{"compound": "PSe₂", "space_group": "C2", "method": "optB88-vdW", "V/N [Å^3/atom]": 26}
{"compound": "MgMoTeO₆", "space_group": "P312", "measured": "MgMoTeO6 (P21212): volume 13.12 Å³/atom (296 K, diffraction)", "method": "DFT-r2SCAN", "V/N [Å^3/atom]": 12}
{"compound": "beta-ZrSi", "space_group": "Cmcm", "measured": "volume 17.49 Å³/atom (diffraction)", "method": "optB88-vdW", "V/N [Å^3/atom]": 18}
{"compound": "Hf2CN", "space_group": "P63/mmc", "method": "DFT-PBEsol", "V/N [Å^3/atom]": 12}
{"compound": "Ba₄SbTe₂Cl", "space_group": "I4/mmm", "method": "mBEEF", "V/N [Å^3/atom]": 43}
{"compound": "NaH", "space_group": "P63/mmc", "measured": "NaH (Fm-3m): volume 14.53 Å³/atom (diffraction)", "method": "DFT-r2SCAN", "V/N [Å^3/atom]": 14}
{"compound": "Au₆AgPd", "space_group": "Cmmm", "method": "PET-MAD-S 1.6 (machine-learned potential)", "V/N [Å^3/atom]": 17}
{"compound": "Mg3PBr3", "space_group": "Pm", "method": "vdW-DF2", "V/N [Å^3/atom]": 31}
{"compound": "Ba₂PdO₄", "space_group": "Cmmm", "method": "MACE-MPA-0 (machine-learned potential)", "V/N [Å^3/atom]": 20}
{"compound": "SnF₄", "space_group": "I-43m", "measured": "SnF4 (I4/mmm): volume 13.01 Å³/atom (diffraction)", "method": "r2SCAN+D3(BJ)", "remark": "doubtful: two programs disagree under rVV10", "V/N [Å^3/atom]": 13}
{"compound": "anticotunnite Li₂S", "measured": "Li2S (Fm-3m): volume 15.62 Å³/atom (diffraction)", "method": "DFT-HSE06", "V/N [Å^3/atom]": 14}
{"compound": "K₄PtP₂S₈", "space_group": "P-1", "method": "DFT-r2SCAN", "V/N [Å^3/atom]": 27}
{"compound": "Sn2GeSi", "space_group": "Fmm2", "method": "PET-MAD-S 1.6 (machine-learned potential)", "V/N [Å^3/atom]": 29}
{"compound": "VWN", "space_group": "Imma", "method": "DFT (LDA)", "V/N [Å^3/atom]": 11}
{"compound": "ordered Sc₀.₂₅Ga₀.₂₅Al₀.₅N", "space_group": "Pmm2", "system": "(001)-plane biaxial strain: +4.5%", "method": "PET-OMat-S (machine-learned potential)", "V/N [Å^3/atom]": 12}
{"compound": "Ag₂CdGeS₄", "space_group": "I-42m", "method": "DFT-HSE06", "V/N [Å^3/atom]": 23}